Au2Ga2SeTe3 (Fmm2) | PET-OMat-S (machine-learned potential) | atomic volume: 45 A^3/atom
rhombohedral barium metatitanate (R3m) | GGA-PBEsol | atomic volume: 13 A^3/atom; vs measured: volume = 12.83 Å³/atom (diffraction)
gallium bismide (P63/mmc) | r2SCAN+SOC (remark: doubtful: it relaxed to a cell whose proportions differ from the given one's by over 8%) | density of states N(E) averaged over approximately EF ± 0.2 eV: 0.380 states/eV per atom | relative energy E_rel vs. the CsCl-type polymorph: -120.3 meV per atom
wurtzite beryllium monoxide, +1.6% (10-10) biaxial strain | HSE | calculated direct band gap: 9.171 eV; vs measured: unstrained BeO (P63mc): band gap = 10.5 eV (300 K, average over anisotropy)
GaAlN2 (P4/mmm) | PET-OMat-S (machine-learned potential) | enthalpy of formation: -0.6 eV/atom
MnNaS2O8 (P321) | PBE+U | atomic volume: 14 A^3/atom
OsNa2S4 (P-62m) | GGA-PBE | enthalpy of formation: -0.4 eV/atom
C15 Co2Zr | GGA-PBEsol | density of states N(E) averaged over approximately EF ± 0.2 eV: 1.314 states/eV per atom | largest local magnetic moment (spin contribution): 0.001 Bohr magnetons